Computed values

Compound; Space group; Case; Method; Remark; Result; experimental value
SnGeSTe; R3m; -; DFT-r2SCAN; -; "calculated widest gap near the Fermi level 0.596 eV; calculated gap between filled and empty levels 0.596 eV"; -
scheelite-type silver(I) perrhenate; -; (001) surface, 11.3 Å thin film; HSE06@PBE; -; electron affinity 4.7 eV; -
1T-TaS2; P-3m1; -; PBE+D3(BJ); -; density of states within about 0.4 eV of the Fermi level 0.435 states/eV per atom; -
Ga₂AsSb; Pmc2₁, orthorhombic; (010) surface, 14.6 Å thin film; vdW-DF-cx; doubtful: it includes the strain energy of another functional's geometry; surface energy 0.6 J/m²; -
Mg₂SSe; P3m1, trigonal; (112̄0) surface, 6.2 Å thin film; DFT-PBE; -; "mean distance to the nearest neighbour 2.438 Å; distance between the film's outermost nuclei 4.545 Å; shortest distance between two atoms 2.372 Å"; -
calcium metavanadate; C2/m, monoclinic; (010) surface, 5.5 Å thin film; DFT-PBE; -; ionization potential 7.5 eV; -
Cd₆S₃TeSe₂; P31m, trigonal; (101̄0) surface, 13.0 Å thin film; Stillinger-Weber (force field); -; surface energy 0.8 J/m²; -
Zn₂GaAl₃O₈; R3̄m, rhombohedral; V_O[0] defect (next to 2 Al, 1 Ga and 1 Zn), 28-site supercell; DFT-PBEsol; -; "mean outward shift of the defect site's first shell of neighbours -0.095 Å; largest shift of a host atom 0.368 Å"; -
Hf₃S₄Se₂; Cm, monoclinic; two-dimensional crystal, 1L; PBE0@PBE; -; calculated smallest direct gap 2.550 eV; -
In₂Al₅PAs₆; P1, triclinic; P_Al[0] defect (site 1 of 5), 28-site supercell; DFT-PBE; -; "mean outward shift of the defect site's first shell of neighbours 0.049 Å; largest shift of a host atom 0.123 Å"; -
SnGeO₄; I4₁/a, tetragonal; -; CHGNet 0.3.0 (machine-learned potential); -; volume 11 Å³ per atom; -
SnGe₃Te₄; Cm, monoclinic; V_Te[0] defect (site 3 of 4), 32-site supercell; DFT-PBEsol; -; "mean outward shift of the defect site's first shell of neighbours -0.731 Å; largest shift of a host atom 3.324 Å"; -
Ti₃WSi₈; C2, monoclinic; Oᵢ[0] defect, 36-atom supercell, referenced to the pure elements; r2SCAN+D3(BJ); doubtful: it includes the strain energy of another functional's geometry; defect formation energy -0.8 eV; -
TlSbTe2; R-3m; (11-20) surface, 11.2 Å film; DFT-HSE06; -; ionization potential 4.6 eV; -
Co₂Ni; P3̄m1, trigonal; (0001) surface, 18.0 Å thin film; DFT-PBEsol; -; "density of states within about 0.2 eV of the Fermi level 1.100 states/eV per atom; spin polarisation near the Fermi level -71.44 %; largest spin moment on one atom 1.731 μB"; -
FePt2Ni; Pmmm; (110) surface, 8.6 Å film; DFT-PBE; doubtful: it includes the strain energy of another functional's geometry; surface energy 1.6 J/m²; -
MgZnO₂; Cm, monoclinic; Znᵢ[0] defect, 36-atom supercell, referenced to the pure elements; PET-OMat-S (machine-learned potential); -; defect formation energy 4.2 eV; -
Ag₄In₇Bi; Amm2, orthorhombic; -; optB88-vdW; doubtful; density of states within about 0.4 eV of the Fermi level 0.375 states/eV per atom; -
gallium monoselenide; P6₃/mmc, hexagonal; (112̄0) surface, 7.7 Å thin film; DFT-PBE; doubtful: the cells may differ in a second way, such as a distortion that only some of them made, so their differences needn't come from the stated change; calculated smallest direct gap 1.109 eV; bulk GaSe (2H epsilon layered hexagonal, P-6m2): smallest direct gap = 2.02 eV (300 K, optical absorption)
CuPt-type InGaP₂; -; -; DFT-PBE; -; "lattice constant a 4.053 Å; lattice constant c 19.93 Å; density 4.331 g/cm³; mean distance to the nearest neighbour 2.434 Å; mean distance from P to its 4 nearest neighbours 2.487 Å"; -
MnP-type NiSi; Pnma; -; DFT (LDA); -; density of states within about 0.2 eV of the Fermi level 0.285 states/eV per atom; -
Al₂TaNbO₈; Cm, monoclinic; -; DFT-PBEsol; -; energy of formation -3.0 eV per atom; -
hexagonal copper(II) sulphide; -; (0001) surface, 5.4 Å thin film; DFT-PBE; -; density of states within about 0.2 eV of the Fermi level 0.541 states/eV per atom; -
orthorhombic barium difluoride; -; (001) surface, 12.0 Å thin film; DFT-PBE; -; ionization potential 6.8 eV; -
KLaTi₂O₆; P4/mmm, tetragonal; Cl_O defect (site 3 of 3), with 8.33% chlorine; DFT-PBEsol; doubtful: the moment doesn't fit the electron count, so bands are partly filled on this k-mesh; "net spin moment of the cell 0.750 μB; largest spin moment on one atom 0.167 μB"; -
In₃GaTeSe₃; P3m1, trigonal; As_Se defect (site 3 of 3), with 8.33% arsenic; PBE+D3(BJ); -; "lattice constant a 4.079 Å; lattice constant c 16.28 Å; mean distance from the doped site to its 3 nearest neighbours 2.605 Å; change in volume per atom -0.434 %"; -
CoNiPd₂Ge₂Si₂; Pm, monoclinic; -; DFT-PBE; -; "density of states within about 0.4 eV of the Fermi level 0.358 states/eV per atom; energy of mixing from CoNi3Ge2Si2 and CoPd3Ge2Si2 in the Pm structure 38.52 meV/atom"; -
Hf3ZrCN; Amm2; -; DFT-PBEsol; -; "density of states within about 0.2 eV of the Fermi level 0.514 states/eV per atom; shear modulus (Hill average) 106.4 GPa; Young's modulus (Hill average) 269.8 GPa; Poisson's ratio (Hill average) 0.268; longitudinal speed of sound in a polycrystal 5.393 km/s; transverse speed of sound in a polycrystal 3.036 km/s"; -
LaSO; Cmce, orthorhombic; N_S defect, with 8.33% nitrogen; DFT-PBEsol; doubtful; calculated widest gap near the Fermi level 0.735 eV; undoped LaSO (Cmce): band gap = 2.56 eV (powder, diffuse reflectance)
Ta₂NbC₃; C2/m, monoclinic; (100) surface, 6.7 Å thin film; DFT-PBEsol; -; work function 3.5 eV; -
CdBe4S3Se2; R3m; neutral O interstitial, 40-atom cell, from the pure elements; PBEsol+D3(BJ); doubtful: it includes the strain energy of another functional's geometry; defect formation energy -0.4 eV; -
wurtzite indium monoantimonide; -; (112̄0) surface, 6.9 Å thin film; DFT-PBEsol; -; surface energy 0.4 J/m²; -